First-principles data

BaMoO4 [P2_1/m] by PBEsol -> bulk modulus 39 GPa; vs expt.: BaMoO4 (scheelite, I41/a): bulk modulus 56 GPa (high-pressure synchrotron powder X-ray diffraction)
B2Cr2Ni [P4/mbm], C_B, 1/16 substitution by r²SCAN-L (remark: doubtful: it includes the strain energy of another functional's geometry) -> substitution energy 1.31 eV
CaYZn4 [Immm] by GAM -> N(E) within ~0.4 eV of E_F 0.692 states/eV per atom
B1 AsIn by HSE06 (remark: doubtful) -> N(E) within ~0.4 eV of E_F 0.465 states/eV per atom
CoCu2Al, (11-20) film, about 8 Å thick by LDA -> N(E) within ~0.2 eV of E_F 0.755 states/eV per atom, degree of spin polarisation around E_F -42.27 %, largest local spin magnetic moment μ_spin 1.299 Bohr magnetons
ordered ZnAl1.5In0.5SiN4 [C2] by SevenNet-0+D3(BJ) (machine-learned potential) -> v_t (polycrystal) 4.483 km/s, Debye temperature from elastic constants 669.6 K
IK5O2Pd [P4/mmm], neutral V_O, 36-atom host supercell, chemical potentials taken from the elemental phases by r²SCAN -> defect formation enthalpy ΔH_f 4.41 eV
Hg2LaTl [Fm-3m], neutral Tl_La, 32-atom host supercell, chemical potentials taken from the elemental phases by LDA (remark: doubtful: it includes the strain energy of another functional's geometry) -> defect formation enthalpy ΔH_f 1.83 eV
Cu2HgS4Sn [I-42m] by PBEsol -> calculated electronic gap between occupied and empty levels 0.016 eV
TaNi5 [Cmmm] by PET-OMat-S (machine-learned potential) -> bulk modulus 206 GPa
Ge6Mg5O18Pb [C2/c], widely separated impurity pair by PET-OMat-S (machine-learned potential) -> binding energy E_b of the defect pair (negative for attraction) -0.359 eV
B2Mo3 [P4/mbm], Co_Mo (12-fold site), 1/18 substitution by PBEsol (remark: doubtful) -> substitution energy -0.21 eV
CuNa5O2S [P4/mmm], Mg_Cu, 1/4 substitution by r²SCAN -> total spin moment m_s of the cell 1 Bohr magnetons, largest local spin magnetic moment μ_spin 0.040 Bohr magnetons
Ga6NP5 [P3m1], neutral V_Ga (site 6 of 6), 48-atom host supercell, chemical potentials taken from the elemental phases by r²SCAN+rVV10 (remark: doubtful) -> defect formation enthalpy ΔH_f 4.32 eV
AuPtW [P4/nmm], (1 0 0) surface, 6.9 Å thick film by HSE06 (remark: doubtful: it includes the strain energy of another functional's geometry) -> surface energy per unit area 2.30 J m⁻²
SrGa2Al [Pnma], (010) surface, 10.4 Å film by PBEsol -> surface energy per unit area 0.98 J m⁻²